Simulation summary

| crystal | space group | expt. | functional | remark | maximum zone-center phonon frequency (no LO-TO splitting) [cm^-1] |
|---|---|---|---|---|---|
| Ti7Rh | Immm | - | MACE-MPA-0 (machine-learned potential) | without LO-TO splitting | 236 |
| NbCuAl | I4mm | - | PET-OMat-S (machine-learned potential) | without LO-TO splitting | 311 |
| Y5RhAu4 | P4/mmm | - | PET-OMAD-S (machine-learned potential) | without LO-TO splitting | 183 |
| Ni4Al | I4/m | - | GGA-PBEsol | without LO-TO splitting | 335 |
| Ti2TaGe | P4/mmm | - | PET-MAD-S 1.6 (machine-learned potential) | without LO-TO splitting | 269 |
| Y5AuCu4 | P4/mmm | - | GGA-PBEsol | without LO-TO splitting | 171 |
| Sr5N2S2 | C2/m | - | PET-OMAD-S (machine-learned potential) | without LO-TO splitting | 380 |
| CaZn2GaAl | I-4m2 | - | GGA-PBEsol | without LO-TO splitting | 249 |
| CoSb2O6 | P-31m | - | MACE-MPA-0 (machine-learned potential) | not the ground state; without LO-TO splitting | 607 |
| CoZnSn | Ama2 | - | MACE-MPA-0 (machine-learned potential) | without LO-TO splitting | 255 |
| Sc2Hf2N3 | C2/m | - | MACE-MPA-0 (machine-learned potential) | without LO-TO splitting | 512 |
| CuPtSb | F-43m | - | GGA-PBEsol | without LO-TO splitting | 178 |
| Mg2TaN3 | C2/c | - | GGA-PBEsol | without LO-TO splitting | 796 |
| Sc5RuPd4 | P4/mmm | - | GGA-PBEsol | without LO-TO splitting | 308 |
| RaCa2Sb2 | P-3m1 | - | N12 | without LO-TO splitting | 171 |
| HfCrAl4 | Pmma | - | GGA-PBEsol | without LO-TO splitting | 474 |
| double perovskite LiLa2NbO6 | - | - | SevenNet-l3i5+D3(BJ) (machine-learned potential) | without LO-TO splitting | 686 |
| Ac2S2Te | P-3m1 | - | PET-MAD-S 1.6+D3(BJ) (machine-learned potential) | without LO-TO splitting | 230 |
| TaRuAu | I4mm | - | MACE-MPA-0 (machine-learned potential) | without LO-TO splitting | 166 |
| TaAs2 | I4/mmm | TaAs2 (monoclinic, C2/m): highest zone-centre phonon = 286.3 cm⁻¹ (single crystal, 10 K, polarized Raman scattering) | PET-OMat-S (machine-learned potential) | without LO-TO splitting | 199 |
| Pd2Ni | I4/mmm | - | MACE-MPA-0 (machine-learned potential) | without LO-TO splitting | 219 |
| V4In2CN | P-3m1 | - | GGA-PBEsol | without LO-TO splitting | 702 |
| Nb3V5 | Cmmm | - | PET-OMat-S (machine-learned potential) | without LO-TO splitting | 247 |
| RbLiSnF6 | P312 | - | SevenNet-l3i5 (machine-learned potential) | without LO-TO splitting | 513 |